Computed values

Q: What does PBE0 give for trigonal Ge$_{2}$SbScTe$_{5}$ in P3m1 (biaxial ε$_{∥}$ = +3.6%, (0001) plane)?
A: The calculated smallest direct gap is 1.212 eV.

As measured, unstrained AlSb (zincblende, F-43m) has a smallest direct gap of 2.22 eV (298 K, electroreflectance).
Task: estimate the PBE0 result for AlSb (uniaxial [110] strain of -0.8%).
Answer: calculated smallest direct gap 2.772 eV

Task: estimate the HSEsol result for a sheet of SbInSeTe$_{2}$ (in the unit cell of SbBiSeTe$_{2}$).
Answer: calculated smallest direct gap 1.134 eV

In the lab, GaP (P63mc) shows a band gap of 2.19 eV (nanostructure, film, 10 K, photoluminescence excitation).
Q: What does HSE03 give for 2H-GaP?
A: The calculated smallest direct gap is 1.913 eV.